Formula; Symmetry; System; Functional; Remark; Result; expt.
Nb4MgC2As; P-6m2; -; BEEF-vdW; -; N(E) within ~0.2 eV of EF 0.396 states/eV per atom; -
C30H20OTe; P-1, no. 2; -; TM; doubtful: it includes the strain energy of another functional's geometry; ΔEf 0.00 eV per atom; -
Ag3NbS3Te; R3m, no. 160; -; PBEsol; -; electron effective mass m* 1.26 m_e; -
BaAg2As2; I4/mmm, no. 139; +1.6% uniaxial strain along [001], other dimensions held; PET-MAD-S 1.6 (machine-learned potential); -; "elastic strain energy 1.628 meV atom⁻¹; stress along the uniaxial loading direction (positive for tension) 1.377 GPa"; -
Pu4As3P; Pm-3m, no. 221; +1.5% biaxial strain in the (001) plane, other dimensions held; r²SCAN; -; ⟨σ∥⟩ (tension positive) 2.825 GPa; -
Ag2InBiI6; R3, no. 146; -; mBEEF; doubtful; electron effective mass m* 0.42 m_e; -
CsKMnCl4Br2; I-4m2, no. 119; -; PBEsol+SOC; -; magnetic moment per atom 0.33 Bohr magnetons per atom; -
BaZnGa2Ge; F222; F222 order; optB88-vdW; doubtful: it includes the strain energy of another functional's geometry; ΔEf -0.44 eV per atom; -
half-Heusler TiPtGe; -; +0.75% uniaxial strain along [110]; rSCAN; -; calculated direct band gap 1.921 eV; -
CsMnBr3; P63/mmc, no. 194; +1% biaxial strain in the (0001) plane; PBEsol; not the ground state; "maximum spin magnetic moment on a single atom 4.371 μ_B; magneto-crystalline anisotropy energy per atom (positive values indicate an easy axis) -0.027 meV atom⁻¹; MCA energy density (+ easy axis, − easy plane) -0.136 MJ/m³; local orbital moment on the most magnetic species 0.012 μ_B; elastic strain energy 0.557 meV atom⁻¹; ⟨σ∥⟩ (tension positive) 0.323 GPa"; unstrained CsMnBr3 (P63/mmc): ordered moment = 3.3 μB (for Mn, neutron diffraction)
Ba3Mn2O3S4; P63, no. 173; -; PBEsol; -; atomic volume 20.9 Å³ per atom; -
Ti2TaC; P63/mmc, no. 194; at 20 GPa; r²SCAN+SOC; -; atomic volume 13.0 Å³ per atom; -
KAg2SbCl6; R3; -; PBEsol; doubtful; mh* (harmonic average over directions) 2.778 m_e; -
NiPt3Si8; Pm-3m, no. 221; +1.2% biaxial strain in the (110) plane; PBEsol; -; "N(E) within ~0.4 eV of EF 0.337 states/eV per atom; ⟨σ∥⟩ (tension positive) 1.445 GPa"; -
Cs2NaZnF6; Fm-3m; +1% biaxial strain in the (111) plane; HSE06; doubtful: the average over energy may be far from the value at the Fermi level itself, and can even change the other way; N(E) within ~0.2 eV of EF 0.852 states/eV per atom; -
U2Fe3Al; P63/mmc, no. 194; -; PBEsol+SOC; doubtful; calculated energy gap 0.00 eV; -